First-principles data

crystal	symmetry	system	method	paramagnet's gap by DMFT on the frontier bands [eV]	paramagnet's lasting local moment along one axis by DMFT on the frontier bands [μB]	measured
perovskite VYO₃	No. 62	bands: r2scan, kelvin: 600	r2SCAN+DMFT on the frontier bands at 600 K, paramagnetic	1.7	2	VYO3 (perovskite, Pnma): band gap 1.7 eV (single crystal, RIXS at O K edge)
Ruddlesden-Popper Mo₂Sr₃O₇	-	bands: r2scan, kelvin: 300	r2SCAN+DMFT on the frontier bands at 300 K, paramagnetic	0.0	0.7	-